Computed values

In experiments on Sr2CuO2Br (R-3m), the volume is 22.21 Å³/atom (diffraction). Sr2CuO2Br (No. 166) was studied in r²SCAN+rVV10, where its V/N equals 21.9 Å^3/atom.

GaP:Mg ([Mg] = 1.2×10¹⁶ cm⁻³, ε = +0.43%) was studied in VASP (r²SCAN) (remark: the next with an even envelope), where its energy separation to the next level equals 24.8 meV.

Within PBEsol with the dimer method, an atom of thallium dislodged from its site in an InP lattice held at −1.72% strain is found to have an energy barrier for return of 0.339 eV.

NaLaS2 (No. 8) was studied in r²SCAN, where its crystal density equals 3.69 g/cm^3 and its cohesive energy of the solid equals 4.85 eV per atom.

Within VASP (LAK), GaInP2 on +0%-strained GaIn3As4 (cation first) (remark: positive if it keeps its carrier in the second material) is found to have a valence-band offset ΔEv of 0.123 eV and a conduction-band offset ΔEc of 0.546 eV.

Within r²SCAN, the (01-12) surface of MoB2P4 (R3m) (remark: may be polar) is found to have a surface energy γ of 1.97 J/m2.

A (101)-oriented surface of Mn4Cu3As4 (No. 121) was studied in RPBE, where its H adsorption energy (RPBE) equals -0.18 eV, its adsorption energy of CH3 calculated with the RPBE functional equals 1.10 eV and its ΔE(*H) − ΔE(*CH3) (GGA-RPBE) equals -1.29 eV.

Within r²SCAN+rVV10, the (0001) surface of YCuTe2 (P63mc) (remark: may be polar) is found to have a surface energy γ of 0.42 J/m2.

Within the study of a defect (r²SCAN, against HSE06's band edges), interstitial hydrogen in SrZnH4 (No. 88) is found to have a defect formation energy at mid-gap under the most favorable growth conditions of 0.20 eV.

A (10-10)-oriented surface of AgRhO2 (No. 194) (against: TiO2) was studied in band alignment (HSE06, as a correction to r²SCAN+rVV10), where its HSE06 conduction band offset at the most stable surface relative to rutile TiO2 equals 1.14 eV, its VBO relative to rutile TiO2 (HSE06, positive for a VBM below that of the rutile) equals -2.38 eV and its limiting carrier injection barrier from rutile TiO2 (HSE06) equals -2.38 eV.

Within r²SCAN energies of spin-polarised determinants, the negatively charged NV center with a back carbon atom in cubic SiC strained by (−1.1%, −2%, −2%) is found to have an energy of the spin-zero state above the triplet of 0.12 eV.

10^19.5 cm⁻³ Si in AlGaN with 90% Al, grown at 1300 °C and Δμ(N) = −1.1 eV was studied in VASP (PBEsol, Makov-Payne), where its common logarithm of the number of conduction electrons per cubic centimetre equals 19.23, its log10 of the concentration of fixed negative charges in cm⁻³ equals 18.35 and its thermodynamic supersaturation of the donor impurity equals 0.174 eV.

Within r²SCAN+rVV10, the (0001) surface of AcSBr (R-3m) is found to have an ionization potential (IP) of 6.44 eV.

Within r²SCAN, ZnSnF6 (No. 148) is found to have a total magnetic moment per atom of 0.00 μB/atom.

HfO2: monoclinic HfO2 with 2 C and 1 N added, and 1 O removed, in charge state +1, structure ffea0c was studied in our DFT code (PBEsol), where its energy change from the start equals -1.74 eV.

Within PBE, Ca3SbO (No. 221) is found to have a total magnetic moment per atom of 0.00 μB/atom.

Within r²SCAN, NpO3 (No. 62) is found to have a total magnetic moment per atom of 0.00 μB/atom.

BaLaCu4 (P6/mmm) was studied in r²SCAN, where its V/N equals 22.5 Å^3/atom.

Within our DFT code (PBEsol), ZrO2: monoclinic ZrO2 with 2 H added, structure 4b0c4e is found to have an energy change from the start of -1.37 eV.

As measured, MoSe2 (P63/mmc) has a formation enthalpy of -234.2 kJ/mol (powder, 298.15 K, fluorine-combustion calorimetry). 2H-MoSe2 was studied in optB86b-vdW, where its enthalpy of formation equals -0.68 eV per atom.

Within r²SCAN+rVV10, Sr3NiRh (No. 160) is found to have a V/N of 35.0 Å^3/atom.

Experiment gives ZnAl2S4 (layered hexagonal) a band gap of 4.36 eV. ZnAl2S4 (No. 11) was studied in r²SCAN+rVV10, where its calculated bandgap equals 2.72 eV.

Within r²SCAN, a (100)-oriented surface of K7AgSc8Cl16F16 (No. 42) is found to have a surface energy γ of 0.41 J/m2.

Within RPBE, Cu/Ru(0001) under −1% strain at 145 °C and 10 Pa is found to have a lowest exchange energy Eex with the second layer of 1.44 eV and an E_act for O + H of 1.19 eV.